Calculated properties

Sr2LaAl9 (R-3m) was studied in r²SCAN, where its volume per atom equals 21.6 Å^3/atom.

AuSnSb (P3m1) (at 3 GPa) was studied in r2SCAN+SOC, where its volume per atom equals 23.8 Å^3/atom.

BaAg2Br8 (I422) was studied in SevenNet-l3i5 (machine-learned potential), where its volume per atom equals 35.8 Å^3/atom.

Within HSE06, scheelite strontium tungstate (I41/a) is found to have a volume per atom of 14.9 Å^3/atom.

Within r²SCAN, NaCl-type gallium telluride (ε_biax = +1.5% in the (001) plane) is found to have a volume per atom of 25.6 Å^3/atom. Measurements on unstrained GaTe (C2/m) find a volume of 29.94 Å³/atom (diffraction).

TiCoBi (F-43m) was studied in LDA, where its volume per atom equals 17.1 Å^3/atom.

tetragonal rutile tin dioxide (ε_biax = +1.5% in the (100) plane) was studied in GGA-PBEsol, where its volume per atom equals 12.3 Å^3/atom. In experiments on unstrained SnO2 (P42/mnm), the volume is 11.92 Å³/atom (diffraction).

Within r²SCAN, ordered Mg0.5Zn0.5SnO3 (R3) is found to have a volume per atom of 11.3 Å^3/atom.

Rb4RuO4 (C2/m) was studied in HSE06, where its volume per atom equals 21.7 Å^3/atom.

Within vdW-DF3-opt2, PtCoO2 (R-3m) (at 5 GPa) is found to have a volume per atom of 10.1 Å^3/atom.

PdAg7 (Fm-3m) was studied in optB86b-vdW, where its volume per atom equals 16.8 Å^3/atom.

half-Heusler ScNiBi (F-43m) was studied in PET-OMAD-S (machine-learned potential), where its volume per atom equals 19.5 Å^3/atom.

AgNi2Cu3 (P6/mmm) was studied in r2SCAN+rVV10, where its volume per atom equals 12.7 Å^3/atom.

Zr2VB4 (Immm) (+2.4% biaxial strain in the (001) plane) was studied in GGA-PBEsol, where its volume per atom equals 11.1 Å^3/atom.

Sc3GaAl2N6 (P-3m1) was studied in r²SCAN, where its volume per atom equals 10.0 Å^3/atom.

Within r²SCAN, HgZn2S2Se (Cm) is found to have a volume per atom of 22.5 Å^3/atom.